crystal, space group, system, experiment, theory, remark, result
yttrium indium oxide (YInO₃), "R32, No. 155", -, -, SevenNet-l3i5+D3(BJ) (machine-learned potential), -, bulk elastic modulus 146 GPa
titanium platinum palladium silicide (Ti₂PtPdSi₄), "Pm, No. 6", +2% uniaxial strain along [010], -, DFT-r2SCAN, -, "density of electronic states g(E) within roughly 0.2 eV on either side of the Fermi level 0.379 states/eV per atom; E(ε) − E(0) 1.696 meV per atom; σ (uniaxial, tension positive) 2.013 GPa"
SnSi₇C₄Ge₄, "P3m1, No. 156", -1.6% biaxial strain in the (0001) plane, -, PET-OMat-S (machine-learned potential), -, E(ε) − E(0) 4.303 meV per atom; ⟨σ_∥⟩ (tension positive) -2.606 GPa
intermetallic Fe₉PtPd₂, "P4/mmm, No. 123", -, -, MACE-MPA-0 (machine-learned potential), -, lowest optical-branch frequency at the BZ center (negative for an imaginary mode) 70.38 cm-1
Cu4O2SeS, P2, -2.25% biaxial strain in the (001) plane, -, DFT-PBEsol, doubtful, longest S–neighbour distance in the first coordination sphere 2.275 Å; out-of-plane strain ε_⊥ for the (001) orientation 1.929 %
Pt, "Fm-3m, No. 225", -0.8% biaxial strain in the (001) plane, unstrained Pt (Fm-3m): volume 15.08 Å³/atom (diffraction), DFT-PBEsol, -, average volume per atom 15.0 Å³ per atom
TiSiO4, Cmmm, +4.5% uniaxial strain along [001], -, DFT-HSE06, -, calculated smallest direct gap 2.722 eV
titanium tantalum niobium carbide (Ti₃Ta₂Nb₃C₄), "P3m1, No. 156", +1.2% biaxial strain in the (0001) plane, -, DFT-r2SCAN, -, average volume per atom 13.9 Å³ per atom
lead tungsten selenide (PbWSe₄), "I4₁/a, No. 88", -, -, DFT-PBEsol, -, Hill-averaged shear modulus G_H 8.53 GPa; modulus of elasticity (Hill average) 23.71 GPa; elastic tensor component C11 60.31 GPa; elastic tensor component C12 34.32 GPa; elastic tensor component C13 29.60 GPa
ordered Cd₀.₅Zn₀.₅S, "P3m1, No. 156", -1.2% biaxial strain in the (0001) plane, -, DFT-PBE, -, lattice parameter a 3.954 Å; lattice constant c 6.671 Å; density 4.447 g/cm3; mean nearest-neighbour distance 2.400 Å; shortest Zn–X distance (X in the first shell) 2.346 Å; longest Zn–neighbour distance in the first coordination sphere 2.401 Å
ordered Mg₀.₅Zn₀.₅Se, "P3m1, No. 156", -, -, PET-MAD-S 1.6 (machine-learned potential), -, formation energy per atom -1.15 eV/atom
SbGaSe₂Te, "Pm, No. 6", +1.5% uniaxial strain along [100], -, PBE+D3(BJ), -, average volume per atom 25.5 Å³ per atom
WMo₃S₇Se, "P3m1, No. 156", -1.5% uniaxial strain along [1-100], -, GFN1-xTB (tight binding), doubtful: it relaxed to a cell whose proportions differ from the given one's by over 8%, average volume per atom 17.6 Å³ per atom
AuInSeTe, P3m1, at 4 GPa, -, PBEsol+D3(BJ), -, average volume per atom 27.1 Å³ per atom
In₃GaSe₂S₂, "P3m1, No. 156", "+3% biaxial strain in the (0001) plane, other dimensions held", -, PET-OMat-S+D3(BJ) (machine-learned potential), -, E(ε) − E(0) 13.36 meV per atom; ⟨σ_∥⟩ (tension positive) 2.541 GPa
ordered GaSe₀.₆₂₅S₀.₃₇₅, "P3m1, No. 156", "-4.5% biaxial strain in the (0001) plane, other dimensions held", -, PBE+D3(BJ), -, ⟨σ_∥⟩ (tension positive) -6.936 GPa
Ag₂Sb₈O₂₁, "C2/m, No. 12", -, -, SevenNet-l3i5 (machine-learned potential), -, Hill-averaged shear modulus G_H 51.17 GPa; modulus of elasticity (Hill average) 139.3 GPa; ν_H 0.362; longitudinal wave speed c_L in a polycrystal 5.896 km s⁻¹; aggregate shear-wave velocity V_S 2.745 km s⁻¹; θ_D from elastic constants 401.6 K
CdSiAs₂, "I-42d, No. 122", on the lattice of ZnSiAs2, -, mBJ, doubtful, average electron effective mass 0.34 m_0
gold bromide (AuBr), -, "two-dimensional (2D) nanosheet, +6% uniaxial strain in its plane, at right angles to a shortest lattice vector, other dimensions held", -, DFT-PBEsol, doubtful, mean nearest-neighbour distance 2.474 Å; shortest Br–X distance (X in the first shell) 2.474 Å; longest Br–neighbour distance in the first coordination sphere 2.474 Å
In3GaO6, R3, +1.2% shear strain between [0001] and [11-20], -, HSE06@PBE, -, calculated band gap 2.61 eV
tungsten selenide (WSe₂), "P6₃/mmc, No. 194", on the lattice of WS2, "unstrained WSe2 (layer-type, P63/mmc): band gap 1.2 eV", DFT-r2SCAN, -, calculated band gap 0.80 eV
copper iron tin selenide (Cu₂FeSnSe₄), "Fmm2, No. 42", -, -, DFT-PBE, -, density of electronic states g(E) within roughly 0.4 eV on either side of the Fermi level 0.416 states/eV per atom; maximum atom-resolved spin moment 3.119 Bohr magnetons
Fe4Co3Ni, Cmmm, +0.75% uniaxial strain along [010], -, DFT-PBE, -, net magnetization 2.12 μB/atom
A7 Sb, -, "-3% biaxial strain in the (10-10) plane, other dimensions held", -, vdW-DF-C09, -, E(ε) − E(0) 19.75 meV per atom; ⟨σ_∥⟩ (tension positive) -3.593 GPa
aluminum scandium indium nitride (AlSc₂InN₄), "P4/mmm, No. 123", -, -, DFT-PBEsol, -, average volume per atom 11.0 Å³ per atom
SiO2, C2, at 5 GPa, "SiO2 (amorphous, fused silica) at ambient pressure: band gap 9.0 eV (298 K)", HSE06@PBE, -, calculated band gap 7.74 eV
WMo, Cmmm, +2.4% biaxial strain in the (100) plane, -, DFT-PBEsol, -, lowest optical-branch frequency at the BZ center (negative for an imaginary mode) 140.6 cm-1
molybdenum rhenium sulfide (Mo₃ReS₈), "Pmm2, No. 25", -, -, GFN1-xTB (tight binding), doubtful: it relaxed to a cell whose proportions differ from the given one's by over 8%, average volume per atom 17.7 Å³ per atom
SnPBr, "P3m1, No. 156", -, -, rVV10, -, average volume per atom 27.5 Å³ per atom
RhAl3, R-3m, -, -, PET-OMat-S (machine-learned potential), -, elastic tensor component C44 51.77 GPa; ν_H 0.277; longitudinal wave speed c_L in a polycrystal 5.994 km s⁻¹; aggregate shear-wave velocity V_S 3.331 km s⁻¹; θ_D from elastic constants 443.5 K
Ta2Ti2CN3, Cm, -, -, DFT-PBEsol, -, mean distance between the titanium site and the 4 closest atoms 2.067 Å
ordered Hf₀.₅Ti₀.₅S₂, "P-3m1, No. 164", -, -, optB88-vdW, -, calculated smallest direct gap 0.447 eV